Computed values

CoNi$_2$ [P-3m1, trigonal] by PBEsol => volume 10.4 Å³/atom
YO [F-43m, cubic], (110) biaxial strain, ε = -1% by PBEsol => volume 17.5 Å³/atom
MnHgSeTe [P3m1, trigonal] by SevenNet-0 (machine-learned potential) (remark: not the ground state) => volume 31.5 Å³/atom
Hf$_3$TiO$_8$ [P2/m, monoclinic], (100) biaxial strain, ε = +0.5% by SCAN => volume 11.8 Å³/atom
V$_3$PdCu$_3$Mg [P4mm, tetragonal] by revPBE => volume 14.2 Å³/atom
Mg2Cd2CaZnO6 [Cm] by MACE-MPA-0+D3(BJ) (machine-learned potential) => volume 14.3 Å³/atom
Co$_3$Pd [P-6m2, hexagonal] by EAM (force field) => volume 12.2 Å³/atom
HfSiO$_4$ [P-3m1, trigonal] by SevenNet-0 (machine-learned potential) => volume 22.6 Å³/atom; vs experiment: HfSiO4 (I41/amd): volume 10.73 Å³/atom (diffraction)